Calculated properties

When ordered K0.5Li0.5TaO3 [#25] (+0.8% [010] uniaxial strain) is calculated with LAK, the theoretical band gap is 2.79 eV.
We ran GGA-PBE on ordered Hf0.25Zr0.25Ti0.5O2 [#21] ((001) biaxial strain, ε_∥ = +1.5%, ε_⊥ = 0) and found that its theoretical band gap is 2.21 eV.
When BaSrHfZrO6 [Pmmm] is calculated with GGA-PBE, the theoretical band gap is 3.42 eV.
We ran revPBE on ZrNbO4 [P-4m2] and found that its theoretical band gap is 0.00 eV.
We ran r²SCAN on the Ti-Ta-Re compound TiTaRe2 [#47] (biaxially strained by -1% in the (010) plane) and found that its theoretical band gap is 0.00 eV.
When MgZnO2 [P-4m2] (+3.6% shear strain between [100] and [001]) is calculated with DFT-LDA, the theoretical band gap is 1.99 eV. As measured, Mg0.5Zn0.5O (alloy) has a band gap of 4.5 eV (film, metastable solid solution).
When zirconium titanium sulfide (Zr2TiS6) [#12] is calculated with DFT-LDA, the theoretical band gap is 0.00 eV.
We ran HSE03 on ordered In0.25Al0.75Sb [#160] and found that its theoretical band gap is 1.14 eV.
When ordered InP0.5Sb0.5 [#156] (ε = +1.5% along [0001], all other strain components zero) is calculated with MS2, the theoretical band gap is 0.00 eV.
We ran HSEsol on perovskite potassium trifluoromagnesate and found that its theoretical band gap is 9.39 eV.
We ran rev-vdW-DF2 on wurtzite boron monophosphide and found that its theoretical band gap is 1.04 eV. In experiments on BP (adamantine, F-43m), the band gap is 2.0 eV (300 K).
We ran DFT-LDA on a sheet of NbWS2Te2 and found that its theoretical band gap is 0.00 eV.
We ran rev-vdW-DF2 on arsenous iodide [#148] (ε = +2% along [1-100], all other strain components zero) and found that its theoretical band gap is 1.92 eV. In experiments on unstrained AsI3 (R-3), the band gap is 2.54 eV (single crystal, linear extrapolation to 0 K).
When CuAu-type In0.5Ga0.5As (at 6 GPa) is calculated with HSE, the theoretical band gap is 1.25 eV. Experimentally, In0.5Ga0.5As (alloy) has a band gap of 0.8 eV (polycrystal, 100 K, direct, n = 5e16 to 2.5e18 cm-3, photoconductivity).
We ran WC on titanium monoarsenide [#225] (biaxially strained by -3% in the (001) plane) and found that its theoretical band gap is 0.00 eV. In the lab, unstrained TiAs (P63/mmc) shows a band gap of 0 eV (metallic, no gap).
When Cs4P2S5 [#8] (keeping the Cs4V2S5 lattice) is calculated with HSE, the theoretical band gap is 2.82 eV.